Formula; Space group; System; measured; Method; Remark; Result
La4Ge2Br3Cl; No. 8; -; -; PET-MAD-S 1.6+D3(BJ) (machine-learned potential); -; E_f -1.9 eV/atom
Ba2IrH5; No. 107; -; -; DFT-LDA; doubtful; effective mass of electrons 0.89 m_e
Zr3C2; No. 164; -; -; vdW-DF3-opt2; without LO-TO splitting; top zone-centre optical mode 566 1/cm
SnZrSe4; No. 82; -; -; DFT-LDA; doubtful: it includes the strain energy of another functional's geometry; E_f -0.5 eV/atom
KSnP; No. 160; -; -; GW (G0W0 from PBE); -; calculated E_g^dir 1.456 eV
wurtzite boron phosphide; -; biaxially strained by +2.25% in the (11-20) plane; unstrained BP (zinc blende, F-43m): highest zone-centre phonon 794 cm⁻¹ (300 K, Raman scattering); HSE06 hybrid DFT; without LO-TO splitting; top zone-centre optical mode 822 1/cm
SbSeO; No. 139; -; -; HSE06 hybrid DFT; -; volume per atom 19 Å³ per atom
ordered NiGa0.5Al0.5; No. 123; -; -; rSCAN; -; "D(E) averaged from about 0.2 eV below to about 0.2 eV above E_F 0.412 states/eV per atom; avg. Fermi velocity v_F 7.233 10⁵ m/s; relative energy vs. the Fm-3m polymorph -3.42 meV/atom"
silicon carbide; No. 12; under uniaxial strain of -3.6% in the [100] direction, other dimensions fixed; unstrained SiC (6H, P63mc): band gap 3.0 eV (298 K); r2SCAN meta-GGA; -; calculated E_gap 0.4 eV
cubic antiperovskite Sr3SnO; -; -; -; DFT-LDA; without LO-TO splitting; top zone-centre optical mode 267 1/cm
Zr6Cr3Ir2Pt; No. 65; -; -; r2SCAN meta-GGA; -; volume per atom 18 Å³ per atom
ordered ZnS0.75Se0.25; No. 31; -; -; GGA-PBEsol; -; "theoretical density 4.539 g/cm^3; average nearest-neighbour interatomic distance 2.333 angstrom; lattice parameter a 7.662 angstrom; lattice constant b 6.632 angstrom; unit cell dimension c 6.287 angstrom; Zn-site bond length averaged over the 4 nearest neighbours 2.350 angstrom"
cesium calcium iodide; No. 63; -; -; SG4; -; "ε_∞ (isotropic average) 3.560; polarization-averaged long-wavelength refractive index 1.887"
MgTiN2; No. 166; -; -; HSE06 hybrid DFT; -; calculated E_g^dir 2.587 eV
La2Rh3Zn; R-3m; -; -; HSE06 hybrid DFT; doubtful: it includes the strain energy of another functional's geometry; E_f -0.8 eV/atom
sphalerite-type cadmium selenide; -; uniaxially strained by +3% along [110]; unstrained CdSe (sphalerite, F-43m): band gap 1.7 eV (300 K, direct); HSE06 hybrid DFT; -; "calculated E_g^dir 1.382 eV; strain energy 3.634 meV/atom; uniaxial stress (+ tensile, − compressive) 1.357 GPa"
Al3Ga5Si4O20; No. 1; -; -; GGA-PBEsol; doubtful: the cell isn't fully relaxed; E_f -2.5 eV/atom
ordered Hf0.5Zr0.5Mn2; No. 216; under uniaxial strain of +1% in the [110] direction, other dimensions fixed; -; PBEsol+DMFT; -; calculated E_gap 0.0 eV
MgNaAgSnS4; I-4; +0.8% uniaxial strain along [001]; -; r2SCAN meta-GGA; without LO-TO splitting; top zone-centre optical mode 348 1/cm
Y3PSe2; No. 12; -; -; r2SCAN meta-GGA; -; "lattice parameter a 7.006 angstrom; lattice constant b 4.045 angstrom; unit cell dimension c 9.992 angstrom; theoretical density 5.344 g/cm^3; average nearest-neighbour interatomic distance 2.829 angstrom; average distance from P to its 6 nearest neighbors 2.781 angstrom"
CaYAgGa; No. 216; -; -; vdW-DF-C09; -; E_f -0.5 eV/atom
TaWAs2; No. 44; -; -; rSCAN; -; "D(E) averaged from about 0.2 eV below to about 0.2 eV above E_F 0.343 states/eV per atom; avg. Fermi velocity v_F 5.126 10⁵ m/s"
InNiF6; No. 148; -; -; r2SCAN meta-GGA; -; volume per atom 13 Å³ per atom
Pb3Zn2Te5; No. 119; constrained to the Hg3Zn2Te5 lattice; -; PBE0; doubtful; calculated E_gap 1.0 eV